First-principles data

According to HSE06, a neutral O interstitial in Mg6SbAs3 in Cm (30-atom cell) has a calculated widest gap in the density of states around EF of 1.250 eV and a calculated energy gap between occupied and unoccupied states of 1.250 eV.
At the PBE level, a sheet of Si2AsP shows a calculated widest gap in the density of states around EF of 1.767 eV and a calculated energy gap between occupied and unoccupied states of 1.767 eV.
According to HSE06, Sc2In3Al3N8 in Cm, monoclinic has a calculated widest gap in the density of states around EF of 2.720 eV and a calculated energy gap between occupied and unoccupied states of 2.720 eV.
At the PW91 level, a v(Si)[0] center (site 3 of 5) in PbSi5C6 in Pm, monoclinic (24-atom cell) (remark: doubtful: the cell, or its vacuum, may be too small for this result) shows a calculated widest gap in the density of states around EF of 0.236 eV and a calculated energy gap between occupied and unoccupied states of 0.191 eV.
According to HSEsol, InGaP2 in P3m1, trigonal has a calculated widest gap in the density of states around EF of 1.362 eV and a calculated energy gap between occupied and unoccupied states of 1.362 eV. Measurements on Ga0.5In0.5P (alloy, F-43m) find a band gap of 1.85 eV (direct).
According to HSE06, a Cd(i)[0] center in CdBiO2Br in P2_1/m, monoclinic (30-atom cell) (remark: doubtful) has a calculated widest gap in the density of states around EF of 1.711 eV. Measurements on CdBiO2Br (alloy, I4/mmm) find a band gap of 2.76 eV (nanostructure, diffuse reflectance).
According to HSE06, YScAl2N4 in R-3m, rhombohedral has a calculated widest gap in the density of states around EF of 1.628 eV and a calculated energy gap between occupied and unoccupied states of 1.628 eV.
According to HSE06+D3(BJ)-ATM, MoSn2 in P6222 has a calculated widest gap in the density of states around EF of 0.748 eV and a calculated energy gap between occupied and unoccupied states of 0.748 eV.
At the HSE06@PBE level, a Ga(Al)[0] center in Ga2AlN3 in Cmc2_1, orthorhombic (24-atom cell) shows a calculated widest gap in the density of states around EF of 3.861 eV and a calculated energy gap between occupied and unoccupied states of 3.861 eV. In the lab, Ga2AlN3 (alloy, P63mc) shows a band gap of 4.09 eV (film, photoluminescence peak).
At the HSE06 level, a Si(i)[0] center in c-Si (32-atom cell) (remark: doubtful: the moment doesn't fit the electron count, so bands are partly filled on this k-mesh) shows a calculated widest gap in the density of states around EF of 0.921 eV, a calculated energy gap between occupied and unoccupied states of 0.000 eV, a net μ_spin per cell of 0.737 μ_B and a largest on-site spin moment of 0.048 μ_B. Measurements on undoped Si (diamond cubic, Fd-3m) find a band gap of 1.1 eV.
At the GLLB-SC level, GaAl2N3 in Cmc21 shows a calculated widest gap in the density of states around EF of 5.127 eV and a calculated energy gap between occupied and unoccupied states of 5.127 eV. As measured, GaAl2N3 (alloy, P63mc) has a band gap of 4.87 eV (film, optical transmittance and reflectance).
At the HSE06 level, a Pb(Ga) center in GaAlO3 in R32, rhombohedral (1 in 8) shows a calculated widest gap in the density of states around EF of 2.307 eV, a calculated energy gap between occupied and unoccupied states of 1.047 eV, a net μ_spin per cell of 0.988 μ_B and a largest on-site spin moment of 0.252 μ_B. Measurements on GaAlO3 (alloy, R-3c) find a band gap of 6.45 eV (film, XPS energy-loss onset).
At the PBE level, a Sc(Ga)[0] center in Sc2GaAlN4 in R3m, rhombohedral (32-atom cell) shows a calculated widest gap in the density of states around EF of 0.661 eV and a calculated energy gap between occupied and unoccupied states of 0.661 eV.
According to HSE06, a S(I) center (site 2 of 2) in Cs2SnBr3I3 in Fmm2, orthorhombic (16.7% S) has a calculated widest gap in the density of states around EF of 2.002 eV, a calculated energy gap between occupied and unoccupied states of 1.405 eV, a net μ_spin per cell of 1 μ_B and a largest on-site spin moment of 0.378 μ_B. When undoped Cs2SnBr3I3 (cubic, Fm-3m) is measured, the band gap is 1.43 eV.
At the HSE06@PBE level, rutile GeO2 in P4_2/mnm, tetragonal shows a calculated widest gap in the density of states around EF of 2.933 eV and a calculated energy gap between occupied and unoccupied states of 2.933 eV. Experimentally, it has a band gap of 4.68 eV (rutile).
According to LDA, a Fe(Ga) center (site 3 of 3) in InGa3N4 in P3m1, trigonal (1 in 12) has a calculated widest gap in the density of states around EF of 0.335 eV and a calculated energy gap between occupied and unoccupied states of 0.335 eV. Experimentally, InGa3N4 (alloy, P63mc) has a band gap of 2.55 eV (film, 105 nm, 295 K, optical transmission).
According to WC, a N(O) center (site 4 of 6) in InAl3O6 in Cm, monoclinic (8.33% N) has a calculated widest gap in the density of states around EF of 2.499 eV and a calculated energy gap between occupied and unoccupied states of 0.000 eV.
According to PBE, a N(O) center (next to 3 Ca and 3 Sr) in Sr2CaO3 in P-3m1, trigonal (under -2.4% of biaxial strain in the (0001) plane ({111} on the underlying cubic axes), 8.33% N) has a calculated widest gap in the density of states around EF of 2.375 eV and a calculated energy gap between occupied and unoccupied states of 0.000 eV.
At the r2SCANh level, NaS in Cmcm, orthorhombic (under +1.5% of biaxial strain in the (11-20) plane) shows a calculated widest gap in the density of states around EF of 2.279 eV and a calculated energy gap between occupied and unoccupied states of 2.279 eV.
At the r2SCAN0 level, a neutral P-on-Al antisite (4-fold site) in Al2NP in R3m (28-atom cell) shows a calculated widest gap in the density of states around EF of 0.762 eV and a calculated energy gap between occupied and unoccupied states of 0.000 eV.
According to PBEsol, an O(N) center in LiCa3MgB3N6 in R-3m, rhombohedral (1 in 12) has a calculated widest gap in the density of states around EF of 1.206 eV and a calculated energy gap between occupied and unoccupied states of 0.000 eV.
According to HSE06@PBE, an O(i)[0] center in Se in P3_121, trigonal (27-atom cell) has a calculated widest gap in the density of states around EF of 1.020 eV and a calculated energy gap between occupied and unoccupied states of 1.020 eV. When undoped Se (hexagonal, P3121) is measured, the band gap is 1.75 eV (approximate value, optical).
At the HSE06@PBE level, a v(O)[0] center (site 2 of 3) in Ta2O5 in Pbam, orthorhombic (28-atom cell) shows a calculated widest gap in the density of states around EF of 3.055 eV and a calculated energy gap between occupied and unoccupied states of 1.845 eV. In experiments on undoped Ta2O5 (phase not stated), the band gap is 3.9 eV.
At the PBE level, Al2AsSb in P-4m2 shows a calculated widest gap in the density of states around EF of 0.706 eV and a calculated energy gap between occupied and unoccupied states of 0.706 eV.
At the PBE0@PBE level, a neutral Zn-on-Mg antisite (site 3 of 3) in Mg5Zn2O7 in P-1 (28-atom cell) shows a calculated widest gap in the density of states around EF of 5.139 eV and a calculated energy gap between occupied and unoccupied states of 5.139 eV.
According to PBE+D4, 2H delafossite GaCuO2 has a calculated widest gap in the density of states around EF of 0.624 eV and a calculated energy gap between occupied and unoccupied states of 0.624 eV. As measured, GaCuO2 (Pna21) has a band gap of 1.47 eV (powder, diffuse reflectance absorption edge).
At the TASK level, Se substituting for S (next to 3 W) in WMoS2Te2 in P3m1 (1 in 8) shows a calculated widest gap in the density of states around EF of 0.649 eV and a calculated energy gap between occupied and unoccupied states of 0.649 eV.
According to PBE0, Bi6TeSe5 in P3m1, trigonal has a calculated widest gap in the density of states around EF of 0.618 eV and a calculated energy gap between occupied and unoccupied states of 0.618 eV.
At the optB88-vdW+U level, Zn substituting for Li (site 1 of 3) in Li4MoCrO8 in Amm2 (1 in 8) (remark: doubtful) shows a calculated widest gap in the density of states around EF of 1.419 eV.
According to HSE06@PBE, a Mo(W) center (next to 3 S and 3 Se) in W2SSe3 in P3m1, trigonal (1 in 8) has a calculated widest gap in the density of states around EF of 1.325 eV and a calculated energy gap between occupied and unoccupied states of 1.325 eV.
At the HSE06@PBE level, a v(Lu)[0] center (site 2 of 2) in Lu2TaNbO8 in P2, monoclinic (24-atom cell) shows a calculated widest gap in the density of states around EF of 3.280 eV, a calculated energy gap between occupied and unoccupied states of 1.430 eV, a net μ_spin per cell of 3 μ_B and a largest on-site spin moment of 0.310 μ_B.
According to PBE0+D3(BJ)-ATM, a Te(Cu)[0] center in Na2Cu2TeO6 in C2/m, monoclinic (33-atom cell) (remark: doubtful) has a calculated widest gap in the density of states around EF of 1.873 eV.